| formula | space group | case | method | mean atomic volume [Å^3/atom] | experiment |
|---|---|---|---|---|---|
| Ni2Ag2In5Bi | P3m1 | -3% (0001) biaxial strain | r²SCAN+rVV10 | 20.4 | - |
| indium metal | Im-3m | - | PET-OMat-S (machine-learned potential) | 27.7 | In (I4/mmm): volume = 25.49 Å³/atom (diffraction) |
| SrMgLa2O5 | Immm | - | rSCAN | 15.0 | - |
| Fr2TiH6 | P-3m1 | - | DFT-PBEsol | 18.3 | - |
| Pb3Sn2HgTe6 | C2/m | - | DFT-PBEsol | 31.3 | - |
| 1T-stannic selenide | - | - | r²SCAN+D3(BJ) | 26.3 | volume = 25.73 Å³/atom (diffraction) |
| Ta5W2 | C2/m | - | MACE-MPA-0 (machine-learned potential) | 17.5 | - |
| VPd3 | Pm-3m | +1% biaxial strain in the (001) plane | r²SCAN-L | 15.0 | unstrained VPd3 (I4/mmm): volume = 14.34 Å³/atom (diffraction) |
| carborundum | P3m1 | -1% [1-100] uniaxial strain | Vashishta (force field) | 10.2 | unstrained SiC (27-layer polytype, R3m): volume = 10.34 Å³/atom (diffraction) |
| Ni3Cu7 | C2/m | +1% biaxial strain in the (010) plane | DFT-r2SCAN | 11.2 | - |
| ZrNi2Zn3 | P6/mmm | - | vdW-DF2 | 15.6 | - |
| pyrite-type GeN2 | - | -2% [111] uniaxial strain | DFT-r2SCAN | 8.4 | - |
| TaPt2Ni | Pmmn | - | HISS+SOC | 14.2 | - |
| La4Al2O | I4/mmm | - | DFT-r2SCAN | 28.9 | - |
| Hf2Sn | I4/mmm | - | r²SCAN+SOC | 21.6 | - |
| VNi2Al | P4/mmm | -2% (001) biaxial strain | r²SCAN+rVV10 | 11.5 | - |
| Be3SeTe2 | Cc | - | DFT-PBEsol | 20.3 | - |
| Hf5MoIr4 | P4/mmm | - | DFT-HSE06 | 17.5 | - |
| Na2CaBe2F8 | R-3m | - | DFT-HSE06 | 11.2 | - |
| RaSr2Hg6As6 | P-31m | - | DFT-r2SCAN | 27.4 | - |
| Pb3Te2Br2 | C2/m | -1.5% (001) biaxial strain | PET-MAD-S 1.6 (machine-learned potential) | 37.8 | - |
| Cs2NaVClF5 | I4mm | AFM, alternating (110) planes | DFT-PBEsol | 18.8 | - |
| CoPt3Al12 | P4/mmm | - | DFT-PBEsol | 14.4 | - |
| Pt2AlSi | P2_1/m | - | DFT-PBEsol | 15.2 | - |